crystal; symmetry; case; functional; volume [Å³ per atom]; experiment
tetragonal silver cadmium selenide Ag₂CdSe₄; I4₁/a, #88; pressure: 8 GPa; r2SCAN+rVV10; 20.2; -
SnAs; C2/m; -; rVV10; 29.3; -
trigonal lead phosphide PbP; P3̄m1, #164; -; rev-vdW-DF2; 24.4; -
trigonal In₂Ga₄PAs₅; P3m1, #156; -; r2SCAN+SOC; 24.2; -
tetragonal cesium calcium thallium fluoride CsCaTlF₄; I4mm, #107; -; DFT-HSE06; 21.0; -
SrCuH4; I4/mcm; -; DFT-PBEsol; 11.6; -
orthorhombic AsPO₄; Cmcm, #63; -; DFT-r2SCAN; 13.1; AsPO4 (Pnma): volume 12.71 Å³/atom (diffraction)
hexagonal Ru-Al compound Ru₅Al; P6̄m2, #187; -; r2SCAN+rVV10; 13.5; -
Sr3MgGe2; Pn-3m; -; DFT-r2SCAN; 34.1; -
tetragonal Rh-Pd-Pt compound Rh₈PdPt; P4/m, #83; -; DFT-PBEsol; 13.8; -
cubic Ta-Ir compound TaIr₇; Fm3̄m, #225; -; HSEsol; 14.1; -
tetragonal potassium indium telluride KInTe₂; I4/mcm, #140; -; DFT-PBEsol; 33.2; volume 33.53 Å³/atom (diffraction)
tetragonal tin telluride SnTe₃; P4/mmm, #123; -; PET-OMat-S (machine-learned potential); 33.3; -
MgHgTe2; I-42d; at 2 GPa; PET-OMAD-S (machine-learned potential); 32.4; -
Pt2Cu2AsPS4; Cm; at 12 GPa; vdW-DF-cx; 15.8; -
monoclinic PbScO₂F; P2₁/m, #11; -; r2SCANh; 15.5; -